DFT results

When monoclinic TaW₆ in C2/m is calculated with EAM (force field), the volume is 16 Å^3/atom. When SnCuO2 in P4mm is calculated with PBE+D3(BJ), the volume is 15 Å^3/atom. When orthorhombic InMg₆Zn₅ in Imm2 is calculated with PET-MAD-S 1.6 (machine-learned potential), the volume is 19 Å^3/atom. When monoclinic IrMoO₅ in Pm is calculated with LDA, the volume is 13 Å^3/atom. We ran SevenNet-l3i5 (machine-learned potential) on tetragonal O₈PbSiZr₂ in I4̄m2 and found that its volume is 13 Å^3/atom. When hexagonal Fe₂SeTe in P6̄m2 is calculated with PET-OMat-S (machine-learned potential), the volume is 18 Å^3/atom. We ran LDA on orthorhombic AlInN₆Sc₄ in Cmmm and found that its volume is 11 Å^3/atom. We ran r²SCAN+D3(BJ) on monoclinic NbS₇SeTaW₂ in Pm and found that its volume is 19 Å^3/atom. We ran PBEsol on orthorhombic AsGaInP in I2₁2₁2₁ and found that its volume is 24 Å^3/atom. Measurements on CaBr2 (Pnnm) find a volume of 32.74 Å³/atom (diffraction). We ran r2SCAN on orthorhombic calcium bromide and found that its volume is 33 Å^3/atom. Measurements on MnSb (P63/mmc) find a volume of 21.42 Å³/atom (diffraction). We ran SevenNet-0 (machine-learned potential) on hexagonal MnSb (manganese antimonide) in P6₃/mmc and found that its volume is 20 Å^3/atom. When orthorhombic Al₂InMgSi₂ in Pmn2₁ is calculated with LDA, the volume is 18 Å^3/atom. When HfSn3Se2S6 in C2/m is calculated with r²SCAN+D3(BJ), the volume is 24 Å^3/atom. We ran r2SCAN on tetragonal As₂In₃Sb in I4̄m2 and found that its volume is 31 Å^3/atom. We ran PBE on orthorhombic Ta₃Ti in Cmmm and found that its volume is 18 Å^3/atom. When Be2Zn4S3Se3 in Cm is calculated with PET-OMat-S (machine-learned potential), the volume is 20 Å^3/atom. When rhombohedral AlGa₂O₆Sc in R3 is calculated with SevenNet-0+D3(BJ) (machine-learned potential), the volume is 10 Å^3/atom. In the lab, HfO2 (P21/c) shows a volume of 11.53 Å³/atom (diffraction). When rutile hafnium oxide is calculated with MACE-MPA-0 (machine-learned potential), the volume is 13 Å^3/atom. We ran MS2 on KLaTi2O6 in I-42m and found that its volume is 12 Å^3/atom. We ran LDA on trigonal Cd₂SSe in P3m1 and found that its volume is 26 Å^3/atom. In experiments on WSi2 (I4/mmm), the volume is 13.48 Å³/atom (diffraction). We ran SevenNet-l3i5 (machine-learned potential) on C11b tungsten disilicide and found that its volume is 14 Å^3/atom. We ran GFN1-xTB (tight binding) on zincblende GeSi in F4̄3m and found that its volume is 23 Å^3/atom. We ran PBEsol on orthorhombic N₂OTi₂ in Cmc2₁ and found that its volume is 16 Å^3/atom. Experimentally, CeRu2Si2 (I4/mmm) has a volume of 17.15 Å³/atom (diffraction). When tetragonal CeRu₂Si₂ in I4/mmm is calculated with PET-OMat-S (machine-learned potential), the volume is 17 Å^3/atom.